Simulation summary

LiGeSb [F-43m] was studied in r²SCAN, where its energy width ΔE of the transparent range above the lowest plasmon resonance equals 0.26 eV, its hyperbolic bandwidth equals 0.00 eV, its C* value in CIELAB colour space equals 0.00, its lightness L* equals 97, its a* equals 0.00 and its CIE b* equals 0.00.

Within PBE, Li2ScCuAl4 [P4/mmm] is found to have a density of 3.01 g/cc, an energy above the lowest-energy combination of other phases of 72 meV per atom, an E_coh per atom of 3.33 eV per atom and a D(E_F) of 0.43 per eV per atom.

K2Li3LuO4 [P-1] was studied in r²SCAN, where its ΔH_f equals -2.21 eV per atom.

Within r2SCAN, initial state alone, In2HSe3Cl [Cm] (element: Se) is found to have a mean Se 3d5/2 core-electron binding energy (CEBE) neglecting final-state effects of 52.76 eV and a largest initial-state Se 3d5/2 core-level shift between any two sites of 1.50 eV.

In the lab, LiAsF6 (R-3) shows a highest zone-centre phonon of 712 cm⁻¹ (powder, infrared absorption). Within r²SCAN, LiAsF6 [Fm-3m] (remark: without LO-TO splitting) is found to have a highest-frequency Γ mode without LO–TO splitting of 691 cm-1.

Within r²SCAN, CaRh2Si2 [I4/mmm] is found to have a room-temperature resistivity of 10.8 micro-ohm cm.

YGaS2 [R-3m] was studied in HSE06, where its theoretical direct band gap equals 2.62 eV, its density equals 3.85 g/cc and its energy above the lowest-energy combination of other phases equals 150 meV per atom.

Within r²SCAN, RuBe3 [Fm-3m] is found to have a net spin moment of 0.00 μB/atom.

Within PBEsol, SrHg2Cd [Fm-3m] is found to have an atomic volume of 24.9 Å3/atom.

Within the Bethe-Salpeter equation (on r2SCAN's bands), ScI2F [Immm] is found to have a Bethe-Salpeter binding energy E_b of the first singlet exciton of 0.450 eV and an exciton singlet–triplet splitting of 18.8 meV.

Within r²SCAN, SrIrSn2 [Cmcm] is found to have a ΔH_f of -0.61 eV per atom.

Within r²SCAN, CaNiAsH2 [P63/mmc] is found to have a density of 4.89 g/cc, an energy above the lowest-energy combination of other phases of -28 meV per atom, an E_coh per atom of 3.47 eV per atom and a D(E_F) of 0.20 per eV per atom.

CaPbTi2O6 [Pc] was studied in r2SCAN+rVV10, where its net spin moment equals 0.00 μB/atom.

K2LiBAs2 [Immm] was studied in r2SCAN+rVV10, where its atomic volume equals 27.3 Å3/atom.

As measured, Na2Nb4O11 (C2/c) has a density of 4.82 g/cm³ (X-ray density). Na2Nb4O11 [R3c] was studied in r²SCAN, where its density equals 4.80 g/cc, its energy above the lowest-energy combination of other phases equals 7 meV per atom and its E_coh per atom equals 6.29 eV per atom.

Within r2SCAN+rVV10, Sr3As10P4 [P21/c] is found to have a min ω_opt(Γ) of 31 cm-1 and a maximum zone-center phonon frequency with LO-TO splitting of 362 cm-1.